Calculated properties

CoRhW₂ (Pmm2, no. 25)
functional: PET-OMat-S (machine-learned potential)
G_Hill: 100.8 GPa
E_Hill: 268.5 GPa
ν (Hill average): 0.332
v_L (polycrystal): 5.078 km/s
polycrystalline shear wave velocity: 2.545 km/s
elastic-constant Debye temperature T_D: 351.6 K

GeSi₂ (I4₁/amd, no. 141), under uniaxial strain of +2% in the [100] direction
functional: TASK
calculated minimum direct energy gap: 0.704 eV

C₂HfSi (P6₃mc, no. 186)
functional: DFT (PBEsol)
single-crystal elastic constant C13: 127.9 GPa
single-crystal elastic constant C33: 266.4 GPa
single-crystal elastic constant C44: 30.25 GPa
ν (Hill average): 0.353
v_L (polycrystal): 5.812 km/s
polycrystalline shear wave velocity: 2.770 km/s

Cl₂Sn (P2₁/m, no. 11)
functional: hybrid DFT (HSE06)
calculated energy gap: 3.84 eV
expt.: Cl2Sn (Pnma): band gap = 3.9 eV (300 K, diffuse reflectance)